{"compound": "α-GeSe", "space_group": "Pnma", "system": "+1% biaxial strain in the (100) plane", "method": "LDA", "mean atomic volume [Å3/atom]": 21.9, "measured": "unstrained GeSe (Pnma): volume = 22.57 Å³/atom (diffraction)"}
{"compound": "CrWN2", "space_group": "Pmm2", "system": "-2% uniaxial strain along [010]", "method": "PW91", "density of states within about 0.2 eV of the Fermi energy [states/eV per atom]": 0.611, "mean Fermi speed [10⁵ m/s]": 3.377}
{"compound": "hexagonal CoTe (cobalt monotelluride)", "space_group": "P6_3/mmc", "system": "under an applied pressure of 2 GPa", "method": "LDA", "mean atomic volume [Å3/atom]": 16.5}
{"compound": "hexagonal Mg2PBr", "space_group": "P-6m2", "system": "under +3% shear between [1-100] and [11-20]", "method": "PBEsol", "mean NN distance [Å]": 2.636, "minimum first-shell distance around Mg [Å]": 2.631, "longest Mg–neighbour distance in the first coordination sphere [Å]": 2.665}
{"compound": "monoclinic PdTi2ZrSi4", "space_group": "Pm", "system": "ε_[010] = +3%, uniaxial", "method": "PBEsol", "longest Ti–neighbour distance in the first coordination sphere [Å]": 2.756, "average transverse strain [%]": -1.231}
{"compound": "orthorhombic AlScYN3", "space_group": "Imm2", "method": "MACE-MPA-0 (machine-learned potential)", "ΔE_f [eV atom⁻¹]": -1.44}
{"compound": "tetragonal Pd2GeSi", "space_group": "P4/mmm", "method": "PET-OMat-S (machine-learned potential)", "mean atomic volume [Å3/atom]": 15.4}
{"compound": "trigonal Zn4Hg2Se3Te3", "space_group": "P3m1", "system": "under +2.25% shear between [11-20] and [0001]", "method": "Stillinger-Weber (force field)", "remark": "without LO-TO splitting", "top zone-centre optical mode [1/cm]": 313}